## ordered Hf0.25Ti0.75Si0.5Ge0.5 in Pm, +1% uniaxial strain parallel to [100]
GGA-PBEsol results
lattice constant a: 5.152 Å
unit cell dimension b: 3.697 Å
c: 6.631 Å
density: 6.884 g/cm^3
mean NN distance: 2.544 Å
minimum first-shell coordination distance d_min of Ti: 2.548 Å

## delafossite PdCoO2, at 6 GPa
GGA-PBE results
lattice constant a: 2.827 Å
c: 17.75 Å
density: 8.002 g/cm^3
mean NN distance: 1.920 Å
minimum first-shell coordination distance d_min of O: 1.896 Å
first-shell O bond distance (max.): 1.993 Å
expt.: PdCoO2 (delafossite, R-3m) at ambient pressure: a = 2.83, c = 17.743 Å

## GeSi2N4 in R3m
GGA-PBEsol results
lattice constant a: 5.596 Å
c: 13.78 Å
density: 4.927 g/cm^3
mean NN distance: 1.852 Å

## TiWCP in P-6m2
GGA-PBE results
lattice constant a: 3.188 Å
c: 11.43 Å
density: 9.073 g/cm^3
mean NN distance: 2.251 Å
minimum first-shell coordination distance d_min of C: 2.159 Å
first-shell C bond distance (max.): 2.168 Å

## Sn2S3Se in P21/m, -0.75% biaxial strain in the (001) plane
PBE+D3(BJ) results
lattice constant a: 6.373 Å
unit cell dimension b: 3.685 Å
c: 11.81 Å
density: 4.941 g/cm^3
mean NN distance: 2.599 Å
minimum first-shell coordination distance d_min of Se: 2.694 Å

## ZrTiO4 in P-4m2, at 2 GPa
GGA-PBE results
lattice constant a: 3.507 Å
c: 5.231 Å
density: 5.243 g/cm^3
mean NN distance: 1.991 Å
minimum first-shell coordination distance d_min of O: 1.962 Å
first-shell O bond distance (max.): 2.020 Å
expt.: ZrTiO4 (orthorhombic, Pbcn) at ambient pressure: density 5.15 g/cm³ (theoretical density from unit cell)

## In6Se7 in P2_1/m
GGA-PBE results
lattice constant a: 9.620 Å
unit cell dimension b: 4.143 Å
c: 18.07 Å
density: 5.829 g/cm^3
mean NN distance: 2.755 Å
angle between the a and c axes of the conventional cell: 100.8 deg
expt.: a = 9.433 Å (on the paper's own axes)

## ordered Zr0.5Ti0.5N in R-3m, (0001)-plane biaxial strain: +1%
GGA-PBEsol results
lattice constant a: 3.139 Å
c: 15.04 Å
density: 6.486 g/cm^3
mean NN distance: 2.182 Å
minimum first-shell coordination distance d_min of Zr: 2.250 Å
first-shell Zr bond distance (max.): 2.250 Å

## FeTi2S4 in C2/m, (001)-plane biaxial strain: +1%
GGA-PBEsol results
lattice constant a: 12.36 Å
unit cell dimension b: 3.352 Å
c: 5.653 Å
density: 4.465 g/cm^3
mean NN distance: 2.300 Å
minimum first-shell coordination distance d_min of S: 2.246 Å
expt.: FeTi2S4 (C2/m): a = 12.943, b = 3.437, c = 5.953 Å (powder, on the paper's own axes); unstrained FeTi2S4 (heideite, C2/m): density 3.95 g/cm³

## LiZnSb in P6_3mc, +1.2% uniaxial strain parallel to [010]
LDA results
lattice constant a: 4.362 Å
c: 6.994 Å
density: 5.642 g/cm^3
mean NN distance: 2.671 Å
minimum first-shell coordination distance d_min of Sb: 2.634 Å
first-shell Sb bond distance (max.): 3.221 Å
expt.: unstrained LiZnSb (GaGeLi type, P63mc): density 5.222 g/cm³; unstrained LiZnSb (P63mc): a = 4.42 Å

## Sc2Pt8InSb in R3m, at 3 GPa
GGA-PBEsol results
lattice constant a: 5.249 Å
c: 25.90 Å
density: 15.21 g/cm^3
mean NN distance: 2.742 Å
In-site bond length averaged over the 16 nearest neighbours: 3.101 Å

## PbCd3S2Se2 in Cm, +1% biaxial strain in the (100) plane
GGA-PBEsol results
lattice constant a: 15.70 Å
unit cell dimension b: 4.295 Å
c: 7.529 Å
density: 5.536 g/cm^3
mean NN distance: 2.614 Å
minimum first-shell coordination distance d_min of Se: 2.628 Å

## Na2YAuCl6 in Fm-3m, at 2 GPa
GGA-PBE results
lattice constant a: 10.42 Å
density: 3.194 g/cm^3
mean NN distance: 2.806 Å
minimum first-shell coordination distance d_min of Cl: 2.579 Å
first-shell Cl bond distance (max.): 2.632 Å
ΔV/V0: -5.917 %

## AgSn2 in P6/mmm, at 4 GPa
GGA-PBE results
lattice constant a: 5.185 Å
c: 3.004 Å
density: 8.197 g/cm^3
mean NN distance: 2.997 Å
minimum first-shell coordination distance d_min of Sn: 2.994 Å
first-shell Sn bond distance (max.): 3.349 Å

## HfZr3S8 in Cmmm
r²SCAN results
remark: doubtful: the cells may differ in a second way, such as a distortion that only some of them made, so their differences needn't come from the stated change
lattice constant a: 8.531 Å
c: 4.551 Å

## ordered W0.5Mo0.5SeS in P3m1
PBE+D3(BJ) results
lattice constant a: 3.213 Å
c: 12.41 Å
density: 7.511 g/cm^3
mean NN distance: 2.448 Å

## SnZnTe2 in I4/mcm
GGA-PBEsol results
lattice constant a: 7.567 Å
c: 7.286 Å
density: 6.995 g/cm^3
mean NN distance: 3.041 Å

## PtPdGe2 in Pmn2_1, -1% uniaxial strain parallel to [100]
GGA-PBE results
lattice constant a: 3.657 Å
unit cell dimension b: 5.838 Å
c: 6.257 Å
density: 11.11 g/cm^3
mean NN distance: 2.514 Å
minimum first-shell coordination distance d_min of Pd: 2.509 Å

## LaCoO3 in Imma
GGA-PBEsol results
lattice constant a: 5.337 Å
unit cell dimension b: 7.568 Å
c: 5.436 Å
density: 7.437 g/cm^3
mean NN distance: 2.017 Å
minimum first-shell coordination distance d_min of Co: 1.923 Å
expt.: LaCoO3 (perovskite, R-3c): density 7.3 g/cm³ (from unit-cell volume)

## HfTa3C4 in C2/m, (100)-plane biaxial strain: +2%
r²SCAN results
lattice constant a: 10.45 Å
unit cell dimension b: 3.248 Å
c: 5.623 Å
density: 13.62 g/cm^3
mean NN distance: 2.254 Å
minimum first-shell coordination distance d_min of Ta: 2.239 Å

## SmCrB4 in Pbam
GGA-PBE results
lattice constant a: 5.999 Å
unit cell dimension b: 11.60 Å
c: 3.505 Å

## AuCu3Sn4 in P2/m
GGA-PBE results
lattice constant a: 5.222 Å
unit cell dimension b: 4.276 Å
c: 7.348 Å
density: 8.728 g/cm^3
mean NN distance: 2.664 Å
angle between the a and c axes of the conventional cell: 90.27 deg

## HfWTi2O8 in Pmm2, (001)-plane biaxial strain: +1.5%
GGA-PBEsol results
lattice constant a: 4.020 Å
unit cell dimension b: 6.476 Å
c: 8.011 Å
density: 4.666 g/cm^3
mean NN distance: 1.881 Å
minimum first-shell coordination distance d_min of Ti: 1.787 Å

## hcp Ru in P6_3/mmc, at 10 GPa
GGA-PBEsol results
lattice constant a: 2.667 Å
c: 4.208 Å
density: 12.95 g/cm^3
mean NN distance: 2.607 Å
minimum first-shell coordination distance d_min of Ru: 2.607 Å
first-shell Ru bond distance (max.): 2.667 Å
expt.: Ru (hcp, P63/mmc) at ambient pressure: a = 2.706, c = 4.282 Å; Ru (hexagonal, P63/mmc) at ambient pressure: density 12.41 g/cm³ (293 K)

## InGaS3 in R3c, +3% biaxial strain in the (0001) plane
r²SCAN results
lattice constant a: 6.578 Å
c: 16.81 Å
density: 4.440 g/cm^3
mean NN distance: 2.443 Å
minimum first-shell coordination distance d_min of Ga: 2.402 Å
first-shell Ga bond distance (max.): 2.700 Å

## TiOF in R-3m, (0001)-plane biaxial strain: -1%
GGA-PBEsol results
lattice constant a: 3.413 Å
c: 17.61 Å
density: 4.649 g/cm^3
mean NN distance: 2.088 Å
minimum first-shell coordination distance d_min of O: 2.025 Å
first-shell O bond distance (max.): 2.033 Å
expt.: unstrained TiOF (rutile, P42/mnm): density 4.22 g/cm³ (X-ray density, X-ray cell)

## Pd3Ni3GeSi2 in P-6
GGA-PBEsol results
lattice constant a: 6.150 Å
c: 3.463 Å
density: 9.139 g/cm^3
mean NN distance: 2.368 Å
minimum first-shell coordination distance d_min of Ni: 2.317 Å
first-shell Ni bond distance (max.): 2.349 Å

## NbReS2Se2 in P-6m2, (0001)-plane biaxial strain: -3%
r²SCAN+D3(BJ) results
lattice constant a: 3.250 Å
c: 12.34 Å
density: 7.377 g/cm^3
mean NN distance: 2.470 Å
minimum first-shell coordination distance d_min of S: 2.384 Å
first-shell S bond distance (max.): 2.384 Å

## ordered CuIn0.5Ga0.5O2 in Pnnm, (100)-plane biaxial strain: -1%
GGA-PBE results
lattice constant a: 5.598 Å
unit cell dimension b: 11.49 Å
c: 3.155 Å
density: 6.150 g/cm^3
mean NN distance: 1.908 Å
minimum first-shell coordination distance d_min of Cu: 1.844 Å

## ordered BaZr0.5Ti0.5O3 in P4mm, (001)-plane biaxial strain: +3%
GGA-PBEsol results
lattice constant a: 5.906 Å
c: 4.084 Å
density: 5.942 g/cm^3
mean NN distance: 2.156 Å
minimum first-shell coordination distance d_min of Zr: 2.034 Å
first-shell Zr bond distance (max.): 2.151 Å

## CoNiAl2 in P4/mmm
GGA-PBE results
lattice constant a: 4.061 Å
c: 2.888 Å
density: 5.982 g/cm^3
mean NN distance: 2.492 Å
minimum first-shell coordination distance d_min of Co: 2.492 Å
first-shell Co bond distance (max.): 2.492 Å

## TiNbCu4 in Amm2, (001)-plane biaxial strain: -0.5%
r²SCAN results
lattice constant a: 4.347 Å
unit cell dimension b: 8.121 Å
c: 4.560 Å
density: 8.148 g/cm^3
mean NN distance: 2.570 Å
minimum first-shell coordination distance d_min of Cu: 2.548 Å